1. WVS2Se2 in #156, neutral sulfur vacancy (Vac_S) (site 3 of 4), 36-atom supercell: rVV10 mean density of states in a window of roughly ±0.4 eV centred on EF 0.330 states/eV per atom, DOS spin polarization near EF -19.36 %, net μ_spin per cell 3.586 μ_B, largest local spin magnetic moment μ_spin 0.776 μ_B
2. (100)-oriented YSc2N3 surface in #59, 9.7 Å slab: BEEF-vdW valence band maximum below the vacuum level 3.3 eV
3. (11-20)-oriented CdZn3Se2Te2 surface in #160, 4.2 Å slab: r²SCAN valence band maximum below the vacuum level 5.8 eV
4. (100)-oriented BeAg2SnSe4 surface in #82, 8.8 Å slab: PBEsol surface energy γ 0.6 J/m2
5. Bi in #194: PBEsol mean density of states in a window of roughly ±0.4 eV centred on EF 0.333 states/eV per atom
6. In6AlSb7 in Cm, Sn substituting for In (site 4 of 6), 1 in 18: PBEsol (remark: doubtful) ΔE_sub 0.6 eV
7. Sc3InAl4N8 in #6, neutral aluminum vacancy (V_Al) (site 3 of 4), 48-atom supercell: PBEsol net μ_spin per cell 3 μ_B, largest local spin magnetic moment μ_spin 0.478 μ_B
8. (010)-oriented GaAlTe3 surface in #9, 12.6 Å slab: r²SCAN CBM depth below vacuum 4.3 eV
9. Mo3P in #5, sulfur on the phosphorus site (S_P), substituted fraction x = 1/8: r²SCAN mean density of states in a window of roughly ±0.4 eV centred on EF 0.671 states/eV per atom
10. Ti4CrGa3 in #139, vanadium on the titanium site, substituted fraction x = 1/16: r²SCAN mean density of states in a window of roughly ±0.4 eV centred on EF 0.669 states/eV per atom
11. RbMgAgTe2, (100) film, about 9 Å thick, with S for the outermost Te: PBEsol calculated energy band gap 1.2 eV
12. (10-10)-oriented Sc3RuRh2Ga3 surface in #189, 6.3 Å slab: HSE06 mean density of states in a window of roughly ±0.2 eV centred on EF 0.489 states/eV per atom
13. (100)-oriented Sr3V2O8 surface in #5, 4.4 Å slab: PBEsol calculated direct band gap 3.679 eV [experimental value: bulk Sr3V2O8 (R-3m): optical gap 3.75 eV (powder, diffuse reflectance edge)]
14. KV3Sb5 in #191, indium on the antimony site (In_Sb) (3-fold site), substituted fraction x = 1/15: r²SCAN+SOC mean density of states in a window of roughly ±0.4 eV centred on EF 0.552 states/eV per atom
15. Mo4GaGeC2 in #187: PBEsol elastic constant C33 332.3 GPa, elastic constant C44 129.9 GPa, polycrystalline Poisson's ratio ν (Hill average) 0.300, longitudinal acoustic velocity (polycrystalline average) 6.338 km/s, transverse sound velocity vt of the polycrystalline aggregate 3.385 km/s, Debye temperature ΘD from the average sound velocity 478.2 K
16. TaNi4Cu in #216, neutral carbon interstitial (C_i), 24-atom supercell: r²SCAN mean density of states in a window of roughly ±0.4 eV centred on EF 0.654 states/eV per atom